Simulation summary

MgAl₂, (0001) slab, about 7 Å thick ({111} on the underlying cubic axes) | DFT-PBE | electron work function: 4.1 eV
W₃ZrGeSi₄ (space group No. 8) | MACE-MPA-0 (machine-learned potential) | volume: 15 Å³/atom
SnGe₄SeTe₄ (space group No. 8), neutral tellurium-on-germanium antisite (Te_Ge) (site 3 of 4), 30-atom cell, from the pure elements | DFT (LDA) (remark: doubtful: it includes the strain energy of another functional's geometry) | formation enthalpy: 1.0 eV
Na₂TeO₃ (space group No. 147) | SCAN | volume: 15 Å³/atom [measured: Na2TeO3 (P21/c): volume = 14.67 Å³/atom (diffraction)]
BaSrTi₂O₆ (space group No. 38), niobium substitutional on titanium (Nb_Ti), 1 in 8 | DFT (r2SCAN) (remark: doubtful) | substitutional energy: 1.2 eV
Ti2GaAl (space group Pmmm), (110) surface, 4.6 Å film | DFT (LDA) | DOS near E_F (about ±0.2 eV): 1.679 states/eV per atom
KAlMo₂O₈(10-10) slab (space group No. 164), 4.9 Å film | DFT-PBE | CBM depth below vacuum: 5.8 eV
In3P2As (space group P3m1), (11-20) surface, 4.2 Å film | DFT (r2SCAN) | calculated smallest direct gap: 2.110 eV
ZrNb₃C₄ (space group No. 166), neutral boron interstitial (Bᵢ), 32-atom cell | revTPSS | DOS near E_F (about ±0.4 eV): 0.319 states/eV per atom
zincblende Si₀.₅Ge₀.₅ (space group No. 216), neutral germanium vacancy defect (Vac_Ge), 54-atom cell, Ge-rich | revPBE (remark: doubtful: it includes the strain energy of another functional's geometry) | formation enthalpy: 2.7 eV
TaSi5C6 (space group P3m1), P substituting for C (site 1 of 6), 4.17% P | DFT (r2SCAN) (remark: doubtful: the average over energy may be far from the value at the Fermi level itself, and can even change the other way) | DOS near E_F (about ±0.4 eV): 0.138 states/eV per atom
SnS2 (space group Fd-3m) | DFT-PBE (remark: doubtful: it includes the strain energy of another functional's geometry) | E_f: -0.4 eV per atom [measured: SnS2 (hexagonal, P-3m1): formation enthalpy = -153.6 kJ/mol (298.15 K)]
ordered Hf₀.₅Zr₀.₅Se₂ (space group No. 12) | PBE+D3(BJ) | volume: 24 Å³/atom
Zn5S3Se2 (space group R3m), (11-20) surface, 7.9 Å film | Stillinger-Weber (force field) | surface energy γ: 1.1 J/m2
FeCo(110) slab (space group No. 221), 11.9 Å film | DFT-PBEsol | mean nearest-neighbour distance: 2.390 angstrom | film thickness t from the outermost nuclear positions: 9.971 angstrom | minimum interatomic distance: 2.324 angstrom
FeB-type HfSi, neutral silicon vacancy defect (Vac_Si), 32-atom cell | DFT (r2SCAN) | DOS near E_F (about ±0.4 eV): 0.382 states/eV per atom
MoCr₃B₄ (space group No. 38) | DFT-PBEsol | unit-cell edge length a: 5.890 angstrom | cell length b: 2.969 angstrom | lattice parameter c: 7.962 angstrom
Cu₂Cd₅ (space group No. 194), neutral hydrogen interstitial (Hᵢ), 28-atom cell, Cd-rich | DFT-PBE | formation enthalpy: 0.5 eV
ordered AlSe₀.₇₅S₀.₂₅ (space group No. 156), silicon substitutional on aluminum (Si_Al) (site 2 of 4), 1 in 16 | PBE+D3(BJ) | unit-cell edge length a: 3.673 angstrom | lattice parameter c: 16.03 angstrom | average bond length at the dopant site (4 nearest neighbors): 2.410 angstrom | relative change in volume per atom: -1.421 %
B₃P₂Sb(11-20) slab (space group No. 156), 10.2 Å film | PBE+D2 | electron work function: 4.7 eV
Ti2GeO6 (space group C2) | DFT-PBE | volumetric mass density: 2.675 g/cm^3 | mean nearest-neighbour distance: 1.782 angstrom | unit-cell edge length a: 9.520 angstrom | cell length b: 5.657 angstrom | lattice parameter c: 6.097 angstrom | conventional-cell β: 91.43 °
BaCuGaP2 (space group I-4m2) | PET-OMAD-S (machine-learned potential) | lowest zone-centre optic mode frequency (negative when imaginary): 64.55 1/cm
ordered Sn₀.₅Ge₁.₅Pb (space group No. 119), neutral germanium-on-tin antisite (Ge_Sn), 30-atom cell, from the pure elements | r2SCAN+SOC (remark: doubtful: it includes the strain energy of another functional's geometry) | formation enthalpy: 0.2 eV
SnSi3CGe3 (space group Cm) | DFT-PBEsol (remark: doubtful) | Debye temperature derived from elastic moduli: 436.3 K
InAlAsBi (space group R3m), (11-20) surface, 11.2 Å film | DFT (r2SCAN) | CBM depth below vacuum: 4.1 eV
ordered Ge₀.₅Si₀.₅O₂ (space group No. 20), nitrogen substitutional on oxygen (N_O) (site 2 of 2), 1 in 16 | HSE06@PBE | calculated energy gap between occupied and unoccupied states: 3.047 eV | net μ_spin per cell: 1 Bohr magnetons | max. atomic spin moment m_s: 0.297 Bohr magnetons
GeSi₂N₄ (space group No. 6), neutral germanium vacancy defect (Vac_Ge) (site 2 of 2), 28-atom cell | DFT-PBE (remark: doubtful) | max. atomic spin moment m_s: 0.571 Bohr magnetons
YScInN₃(110) slab (space group No. 107), 7.0 Å film | DFT (r2SCAN) | CBM depth below vacuum: 2.6 eV
Ga2AlAsSb2 (space group Imm2), Sn substituting for Al, 1 in 5 | PET-OMat-S (machine-learned potential) | substitutional energy: 0.8 eV
In₂GaP₃ (space group No. 1) | DFT-PBEsol | average electron effective mass: 0.07 m0
LiBiCl₆ (space group No. 148), sodium substitutional on lithium (Na_Li), 1 in 4 | DFT-PBEsol | calculated widest DOS gap near the Fermi level E_F: 4.177 eV | calculated energy gap between occupied and unoccupied states: 0.773 eV
ZnO, (10-10) slab, about 14 Å thick, with Mg for the outermost Zn | DFT (r2SCAN) | calculated smallest direct gap: 1.513 eV